SCAN predicts that a 2D form of ordered TlAl0.5Ga0.5SeTe has a directionally averaged hole effective mass (harmonic mean) of 0.255 m_0.
PW91 gives HfZrSe4 [P-4m2] (remark: doubtful: the gap is so narrow that the bands may be inverted) a directionally averaged hole effective mass (harmonic mean) of 0.259 m_0.
PBE gives a 2D form of SnBiSbTe4 (uniaxial strain of +2% in the sheet plane, transverse to the shortest primitive vector) a directionally averaged hole effective mass (harmonic mean) of 0.382 m_0, a strain energy of 2.070 meV atom⁻¹ and an in-plane uniaxial stress (+ tensile, − compressive) of 1.377 N/m.
PBEsol predicts that ordered YSc0.5In0.5N2 [P2/m] (under biaxial strain of -2.4% in the (001) plane, other dimensions fixed) has a directionally averaged hole effective mass (harmonic mean) of 0.423 m_0, a strain energy of 22.70 meV atom⁻¹ and an average in-plane stress (tensile positive) of -11.95 GPa.
PW91 predicts that ordered Cd1.5Mg0.5SnO4 [Pm] (under biaxial strain of +2% in the (100) plane, other dimensions fixed) (remark: doubtful) has a directionally averaged hole effective mass (harmonic mean) of 4.553 m_0.
PBEsol gives ordered SrHf0.5Ti0.5O3 [P4/mmm] (under uniaxial strain of +2% in the [100] direction, other dimensions fixed) a directionally averaged hole effective mass (harmonic mean) of 1.256 m_0, a strain energy of 4.657 meV atom⁻¹ and a uniaxial normal stress (compression negative) of 6.103 GPa.
r2SCAN predicts that InGa2Al3N6 [Cm] (+1% uniaxial strain along [001], other dimensions held) has a directionally averaged hole effective mass (harmonic mean) of 0.742 m_0, a strain energy of 1.295 meV atom⁻¹ and a uniaxial normal stress (compression negative) of 3.725 GPa.
r2SCAN gives KLiNb2O6 [C2] (+1.6% biaxial strain in the (001) plane) (remark: doubtful) a directionally averaged hole effective mass (harmonic mean) of 1.944 m_0.
r2SCAN predicts that Mg4As2O9 [P-3] (P = 8 GPa) (remark: doubtful) has a directionally averaged hole effective mass (harmonic mean) of 2.346 m_0.
PBEsol gives ordered Sn0.375Si0.625 [P-43m] a directionally averaged hole effective mass (harmonic mean) of 0.160 m_0, a GH of 41.82 GPa, a polycrystalline Young's modulus (Hill) of 104.2 GPa, a C11 of 108.7 GPa and a C12 of 48.06 GPa.
LDA predicts that PbZnSe2 [P3m1] (remark: doubtful: the gap is so narrow that the bands may be inverted) has a directionally averaged hole effective mass (harmonic mean) of 0.425 m_0.
WC predicts that LaBiAl2O6 [R32] has a directionally averaged hole effective mass (harmonic mean) of 1.844 m_0.
PBEsol+D3(BJ) gives AsI3 [R-3] (remark: doubtful) a directionally averaged hole effective mass (harmonic mean) of 1.164 m_0.
mBJ gives InPb2NbO6 [P4/mmm] a directionally averaged hole effective mass (harmonic mean) of 0.746 m_0.
revPBE+D3(BJ) gives GeSi3O8 [C2/m] (-1% biaxial strain in the (100) plane) a directionally averaged hole effective mass (harmonic mean) of 1.282 m_0.
r2SCAN+rVV10 gives LuYAl2O6 [P4/mmm] a directionally averaged hole effective mass (harmonic mean) of 0.757 m_0.
mBJ gives Ba2ZrSnO6 [P4/mmm] (under biaxial strain of +2.4% in the (001) plane, other dimensions fixed) a directionally averaged hole effective mass (harmonic mean) of 1.855 m_0.
vdW-DF predicts that ordered CdS0.5Se0.5 [R3m] (under biaxial strain of +1% in the (0001) plane) has a directionally averaged hole effective mass (harmonic mean) of 0.239 m_0, a strain energy of 1.385 meV atom⁻¹ and an average in-plane stress (tensile positive) of 0.726 GPa.
rev-vdW-DF2 gives CdPbO2 [P4mm] (at 1 GPa) (remark: doubtful) a directionally averaged hole effective mass (harmonic mean) of 0.664 m_0.
PBE predicts that Hf3Ge3N8 [R3] has a directionally averaged hole effective mass (harmonic mean) of 1.458 m_0.
PBE gives In2ScAlN4 [Cm] (-2% uniaxial strain along [100]) a directionally averaged hole effective mass (harmonic mean) of 1.256 m_0, a strain energy of 3.004 meV atom⁻¹ and a uniaxial normal stress (compression negative) of -3.341 GPa.
PBEsol predicts that ordered Ge0.5Si0.5O2 [C2/m] (P = 6 GPa) has a directionally averaged hole effective mass (harmonic mean) of 1.233 m_0.
r2SCAN gives CdGa2S4 [Fd-3m] (+2.4% [001] uniaxial strain) (remark: doubtful) a directionally averaged hole effective mass (harmonic mean) of 0.704 m_0. Measurements on unstrained CdGa2S4 (I-4) find a hole mass of 0.59 m_e (single crystal, 10 K, analysis of measured exciton spectra).
PBE predicts that ordered Ga0.25Al0.75P0.75As0.25 [Cm] (under biaxial strain of -1% in the (001) plane) has a directionally averaged hole effective mass (harmonic mean) of 0.276 m_0.